Simulation summary

| Crystal | Symmetry | System | Theory | Remark | Result | experimental value |
|---|---|---|---|---|---|---|
| Al2Cs2As2S | C2/m | - | LDA | - | average volume per atom 28 Å3/atom | - |
| Zr6PtPd | Pm-3 | - | r²SCAN+SOC | - | ΔHf -0.5 eV per atom | - |
| BaSrCaB2O6 | Cm | - | r²SCAN+D4 | - | static relative permittivity 12 | - |
| Zn3Zr2Nb | P4/mmm | - | r2SCAN | - | ρ_calc 7.440 g/cc; ⟨dNN⟩ 2.811 Å; a 3.416 Å; lattice parameter c 9.019 Å; mean bond length between the Nb site and its 8 nearest neighbours 2.774 Å | - |
| PdNbGe | I4mm | - | PBEsol | - | bulk elastic modulus 184 GPa | - |
| Cs2BaCa2Se4 | C2/m | - | PET-OMAD-S (machine-learned potential) | - | G_VRH 7.98 GPa; polycrystalline Young's modulus (Hill) 20.36 GPa; highest zone-center phonon frequency of the computed cell 254.8 cm⁻¹; ν_VRH 0.276; polycrystalline P-wave velocity 2.573 km/s; polycrystalline transverse sound velocity 1.431 km/s | - |
| Au3In | Pmm2 | on the lattice of Au3Ag | HSE06 | - | electronic DOS in a window of about ±0.2 eV centered on the Fermi energy 0.244 states/eV per atom; average band velocity magnitude at EF 12.10 10⁵ m/s | - |
| Al3Ga2P2Sb3 | R3m | - | PBEsol | - | calculated band gap 0.3 eV | - |
| Ge2Sn4SiC | Amm2 | +1.6% uniaxial deformation along [100] | PBEsol | - | electronic DOS in a window of about ±0.2 eV centered on the Fermi energy 0.228 states/eV per atom; E_strained − E_unstrained 1.183 meV atom⁻¹; uniaxial stress σ (positive in tension) 1.000 GPa | - |
| alpha-As2Se3 | - | -3% uniaxial deformation along [001] | r²SCAN+D3(BJ) | - | calculated minimum direct energy gap 1.877 eV | unstrained As2Se3 (phase not stated): smallest direct gap = 2.2 eV (single crystal, optical absorption and photoconduction) |
| purple plague (Al2Au) | - | +2.4% (001) biaxial strain | SevenNet-l3i5 (machine-learned potential) | - | average volume per atom 19 Å3/atom | unstrained Al2Au (Fm-3m): volume = 18.00 Å³/atom (diffraction) |
| Ba3SrTaNbO9 | P3m1 | - | BEEF-vdW | - | ΔHf -3.1 eV per atom | - |
| Cd2Zn3S3Se2 | Imm2 | +3% biaxial strain in the (010) plane, other dimensions held | PBEsol | doubtful | one-third of the trace of the high-frequency dielectric tensor 6.993; long-wavelength refractive index n∞ averaged over polarisation directions 2.644 | - |
| Cu5Sr | F-43m | keeping the SrAu5 lattice | HSE06 | - | electronic DOS in a window of about ±0.2 eV centered on the Fermi energy 0.407 states/eV per atom | - |
| Zn2Cd2MgSe5 | Imm2 | keeping the MgCd2Zn2S5 lattice | WC | - | calculated band gap 1.6 eV | - |
| SnHfScN | P-6m2 | - | PBEsol | - | softest optical mode frequency at q = 0 (negative if unstable) 61.49 cm⁻¹; basal-plane resistivity due to electron-phonon scattering at 300 K 14.72 micro-ohm cm; c-axis electron-phonon resistivity at 300 K 70.92 micro-ohm cm; e-ph coupling constant 0.327; electron mean free path λ (300 K) 8.490 nm | - |
| MgZn5CdTe7 | Cm | - | PBEsol | - | average volume per atom 29 Å3/atom | - |
| VMgI3Br | C2/m | - | HLE17 | - | calculated band gap 2.1 eV | - |
| Pb3O4 | Pbam | +1.5% uniaxial strain along [010] | r2SCAN | without LO-TO splitting | highest optical phonon frequency at Γ 512 cm⁻¹ | unstrained Pb3O4 (minium, P42/mbc): highest zone-centre phonon = 548 cm⁻¹ (powder, 295 K, micro-Raman) |
| InScTe2 | R-3m | - | PBEsol | - | elastic stiffness c13 25.96 GPa; elastic stiffness c33 66.00 GPa; elastic stiffness c44 35.86 GPa; ν_VRH 0.232; polycrystalline P-wave velocity 3.453 km/s; polycrystalline transverse sound velocity 2.039 km/s | - |
| RuHf4 | I4/m | at a pressure of 6 GPa | PBEsol | - | electronic DOS in a window of about ±0.2 eV centered on the Fermi energy 1.006 states/eV per atom | - |
| ThSi2-type YSi2 | - | - | HSE06 | - | electronic DOS in a window of about ±0.2 eV centered on the Fermi energy 0.324 states/eV per atom | - |
| Zn2OS | I-42d | - | PBEsol | - | ΔHf -1.1 eV per atom | - |
| SrLa2 | I4/mmm | - | PET-OMat-S (machine-learned potential) | - | ΔHf 0.1 eV per atom | - |